Calculated properties

When kyanite (Al2SiO5) [P-1] is calculated with r²SCAN+rVV10, the ΔHf is -3.3 eV/atom. When it is measured, the formation enthalpy is -2594.2 kJ/mol, or -3.3609 eV/atom (kyanite, 298 K, assessed for consistency with phase equilibria).

We ran DFT-r2SCAN on tetragonal La2Fe2O3S2(100) surface [I4/mmm] (3.9 Å thick film) and found that its maximum spin magnetic moment on a single atom is 3.397 Bohr magnetons.

We ran DFT-r2SCAN on niobium on the titanium site (Nb_Ti) (12-fold site) in tetragonal Ti6Ga2C [P4/mmm] (1/24 substitution) and found that its electronic density of states near the Fermi level (within about 0.4 eV) is 0.922 states/eV per atom.

When a neutral Ti-on-Ge antisite in Na2TiGeO5 [P4/nmm] (36-atom cell) is calculated with DFT (LDA), the theoretical largest energy gap near the Fermi level is 3.380 eV and the theoretical energy of the lowest unoccupied state relative to the highest occupied state is 3.380 eV.

We ran HSEsol on trigonal Fe2CoNi3(11-20) surface [P-3m1] (4.9 Å thick film) (remark: doubtful: the cells may be in different spin or electronic states, so their differences needn't come from the stated change) and found that its electronic density of states near the Fermi level (within about 0.2 eV) is 0.255 states/eV per atom, its spin polarization near the Fermi level is 25.32 % and its maximum spin magnetic moment on a single atom is 3.342 Bohr magnetons.

We ran DFT-PBEsol on Rb2Na2Cd2Te3Se [Pm] and found that its average nearest-neighbor distance around Te (CN = 4) is 2.974 angstrom and its average nearest-neighbor distance around Se (CN = 4) is 2.790 angstrom.

We ran mBEEF on V substituting for Ti in Ti6Ir7Al16 [Fm-3m] (1 in 6) (remark: doubtful: the cell isn't fully relaxed) and found that its electronic density of states near the Fermi level (within about 0.4 eV) is 0.419 states/eV per atom.

When a neutral vacancy on the iridium sublattice (V_Ir) in orthorhombic Ir2AuZn4 [Cmmm] (relative to the pure elements, supercell of 28 atoms) is calculated with r²SCAN+D3(BJ)-ATM+SOC, the E_f is 1.2 eV.

We ran LDA (VWN) on monoclinic CoPtAl2 [P21] and found that its total magnetic moment per atom is 0.0 μB per atom.

When tetragonal Al2S3 (aluminium sulfide) [I41md] is calculated with DFT (LDA), the theoretical largest energy gap near the Fermi level is 3.022 eV and the theoretical energy of the lowest unoccupied state relative to the highest occupied state is 3.022 eV. In experiments on Al2S3 (P61), the band gap is 4.1 eV.

We ran DFT-HSE06 on a nanosheet of rhombohedral Sn2O3 (tin sesquioxide) [R-3] (1-layer-thick film) and found that its VBM depth below vacuum is 6.2 eV.

When rhombohedral RbLi2InCl6 [R-3] is calculated with DFT-PBEsol (remark: doubtful), the directionally averaged hole effective mass (harmonic mean) is 1.577 m_0.

When the (10-10) surface of NaRhS2 [P-3m1] (9.3 Å film) is calculated with DFT-HSE06, the theoretical energy band gap is 1.1 eV.

When tetragonal RhNi4Cu4(110) surface [I4/mmm] (10.7 Å thick film) is calculated with DFT-r2SCAN, the mean distance to the closest neighbouring atom is 2.467 angstrom, the vertical distance between the film's topmost and bottommost nuclei is 8.865 angstrom and the minimum atomic pair distance r_min is 2.440 angstrom.

We ran DFT-PBEsol on copper on the silver site (Cu_Ag) (next to 3 Te) in hexagonal Rb2Ag2SeTe [P-6m2] (1/8 substitution) and found that its theoretical energy of the lowest unoccupied state relative to the highest occupied state is 0.000 eV.

We ran PET-OMat-S (machine-learned potential) on orthorhombic Zr6IrCu5 [Cmmm] and found that its bulk modulus B0 is 125 GPa.

We ran DFT-r2SCAN on tungsten on the vanadium site (W_V) in monoclinic CaV2O6 (calcium metavanadate) [C2/m] (1/6 substitution) (remark: doubtful: it includes the strain energy of another functional's geometry) and found that its substitutional energy is 1.5 eV.

When silver on the rhodium site (Ag_Rh) in tetragonal NbRh [P4/mmm] (1/16 substitution) is calculated with DFT-r2SCAN (remark: doubtful), the substitutional energy is 1.5 eV.

We ran r²SCAN+D3(BJ) on tungsten on the niobium site (W_Nb) in cubic Nb3Ga2C [P4132] (1/12 substitution) and found that its substitutional energy is 1.2 eV.

We ran HISS on a neutral titanium-on-tantalum antisite defect (Ti_Ta) in tetragonal TiTa2Mo5 [I4/mmm] (32 atoms/cell) and found that its electronic density of states near the Fermi level (within about 0.4 eV) is 0.783 states/eV per atom.

When orthorhombic Rb2NiSb2 [Cmcm] is calculated with DFT-r2SCAN, the conduction-band effective mass is 0.28 m_0.

When a neutral sulfur-on-aluminum antisite defect (S_Al) in rhombohedral AlSnS2 [R-3m] (28 atoms/cell) is calculated with r²SCAN+rVV10, the electronic density of states near the Fermi level (within about 0.4 eV) is 0.146 states/eV per atom.

We ran AM05 on boron on the carbon site (B_C) (next to 4 Si) in trigonal WSi2C3 [P3m1] (1/12 substitution) and found that its electronic density of states near the Fermi level (within about 0.4 eV) is 0.297 states/eV per atom.

We ran DFT-HSE06 on tetragonal AgBiOSe [P4/nmm] and found that its theoretical largest energy gap near the Fermi level is 1.135 eV and its theoretical energy of the lowest unoccupied state relative to the highest occupied state is 1.135 eV. As measured, it has a band gap of 0.95 eV (powder, diffuse reflectance).